First-principles data

Task: estimate the DFT-r2SCAN result for SrTi2SnO6 [P4/mmm] (at 3 GPa).
Answer: mean atomic volume 11.8 A^3/atom

Q: What does PBE+D3(BJ) give for LaLuO<sub>3</sub> (lanthanum lutetium oxide) [P3m1] (at 8 gigapascals)?
A: The mean atomic volume is 13.5 A^3/atom.

Q: What does PET-OMat-S (machine-learned potential) give for alpha-calcium dihydride ((010) plane strained biaxially by -1.6%)?
A: The mean atomic volume is 11.6 A^3/atom.
In experiments on unstrained CaH2 (Pnma), the volume is 12.23 Å³/atom (293 K, diffraction).

Q: What does rVV10 give for C1 N2 Zr3 [P-3m1]?
A: The mean atomic volume is 12.7 A^3/atom.

Q: What does DFT-PBE give for Al1 Ga5 N3 Sb3 [Pm] ((010) plane strained biaxially by +1%)?
A: The mean atomic volume is 23.3 A^3/atom.

Task: estimate the PET-MAD-S 1.6 (machine-learned potential) result for Sn2GeSi [Cm].
Answer: mean atomic volume 22.7 A^3/atom

Q: What does PBE+D3 give for Ba1 Br1 I1 [F-43m]?
A: The mean atomic volume is 43.2 A^3/atom.

Q: What does EAM (force field) give for L11 NiCu?
A: The mean atomic volume is 11.3 A^3/atom.

Task: estimate the SevenNet-0 (machine-learned potential) result for Al1 N3 Sc2 [C2/m].
Answer: mean atomic volume 10.6 A^3/atom

Task: estimate the DFT-PBEsol result for O9 Pb3 Ti2 Zr1 [P4/mmm].
Answer: mean atomic volume 12.8 A^3/atom

Q: What does MACE-MPA-0 (machine-learned potential) give for ordered Ge<sub>0.5</sub>Si<sub>0.5</sub>O<sub>2</sub> [Fmmm] (at 6 gigapascals)?
A: The mean atomic volume is 18.7 A^3/atom.

Task: estimate the LAK result for In6GaAs7 [R3m].
Answer: mean atomic volume 29.1 A^3/atom